formula	space group	case	theory	calculated VBM–CBM gap [eV]	experimental value
Zn2CdO3	Cmc2_1, No. 36	-	evGW0@r2SCAN	1.5	-
C2H16B9N	P2_1, No. 4	-	DFT-LDA	3.5	-
RbAs4N3O6	P6/mmm, No. 191	on the lattice of KAs4N3O6	DD-r2SCANH	5.5	-
HfGeSeTe3	Cmc2_1, No. 36	at 6 GPa	HSE06+D3(BJ)	0.4	-
BaNb2O6	Pmma, No. 51	-	HSE	3.2	BaNb2O6 (C2221): band gap 3.77 eV (powder, diffuse reflectance)
TiNiCu4Al2	Pmmm, No. 47	-1% biaxial strain in the (010) plane	HSEsol	0.0	-
Ba2HfTaO6	P4/mmm, No. 123	+2% biaxial strain in the (110) plane, other dimensions held	BLYP	0.0	-
CdHg3S2Te2	R3m, No. 160	-2% uniaxial strain along [1-100]	r²SCAN	0.0	-